Calculated properties

- tetragonal Mg-Y-Pd-Al compound MgY2Pd3Al4 (P-4m2), neutral Kr interstitial (Kr_i), 30-atom cell: rMS-RPBEl density of states within about 0.4 eV of the Fermi energy 0.491 states/eV per atom
- tetragonal In-Sn compound InSn (I41/amd): PBEsol (remark: doubtful) density of states within about 0.2 eV of the Fermi energy 0.465 states/eV per atom
- monoclinic ZrS2 (zirconium disulfide) (P21/m), (100) facet, 4.8 Å film: PBEsol ionization potential (IP) 5.88 eV [expt.: ZrS2 (P-3m1): ionisation energy = 6.9 eV (single crystal, (001) face, photoemission threshold)]
- cubic V-Ru-Zn compound VRu2Zn (Fm-3m), neutral antisite Ru on the Zn sublattice (Ru_Zn), 32-atom cell: r2SCAN mean radial shift ⟨Δr⟩ of the defect's first neighbours (negative if inward) -0.014 angstrom, greatest distance moved by any host atom 0.055 angstrom
- rhombohedral Mo-Cr-Fe compound Mo2Cr3Fe (R-3m): r2SCAN a 4.691 angstrom, c lattice constant 11.89 angstrom
- rutile titanium dioxide (P42/mnm): HSE06 calculated lowest direct bandgap 3.296 eV [expt.: smallest direct gap = 3.2 eV (rutile)]
- orthorhombic Mg-Au-Sn compound Mg8Au3Sn2(010) surface (Cmmm), 20.5 Å film: r2SCAN density of states within about 0.2 eV of the Fermi energy 0.409 states/eV per atom
- tetragonal Ta-Mn-Fe compound Ta5Mn4Fe(101) surface (P4/mmm), 8.9 Å film: PBEsol (remark: doubtful) density of states within about 0.2 eV of the Fermi energy 0.772 states/eV per atom, spin polarisation near the Fermi level -13.01 %, largest local spin magnetic moment μ_spin 3.369 μ_B
- tetragonal Nb-Cr compound Nb2Cr (I4/mmm), neutral antisite Nb on the Cr sublattice (Nb_Cr), 27-atom cell, Cr-rich: SOGGA (remark: doubtful: it includes the strain energy of another functional's geometry) energy of formation -0.18 eV
- tetragonal Co-Pt-Pd-Ni compound Co2Pt2PdNi (P4mm): PBEsol density of states within about 0.4 eV of the Fermi energy 1.254 states/eV per atom, spin polarisation near the Fermi level -50.25 %, largest local spin magnetic moment μ_spin 1.880 μ_B
- Y3LuSc4In2N10 (C2): HSE06 calculated energy gap 1.88 eV
- monoclinic cobalt aluminum chloride (CoAlCl6) (C2), isolated sheet, 2 layers: HSE06 calculated lowest direct bandgap 3.588 eV
- orthorhombic titanium niobium phosphide (Ti2NbP) (Cmcm): rev-vdW-DF2 density of states within about 0.4 eV of the Fermi energy 0.736 states/eV per atom
- Pt2Ag3 (I4/mmm): v2-sregTM density of states within about 0.2 eV of the Fermi energy 0.435 states/eV per atom
- GeAl2O4 (Ama2), neutral Ge interstitial, 42-atom cell: HSE06 calculated width of the largest electronic gap close to EF 2.485 eV, calculated HOMO-LUMO energy gap ΔEHL 2.485 eV
- hexagonal titanium vanadium carbide (Ti2VC) (P63/mmc), neutral antisite vanadium on the Ti sublattice, 32-atom cell, from the pure elements: PET-MAD-S 1.6 (machine-learned potential) energy of formation 0.19 eV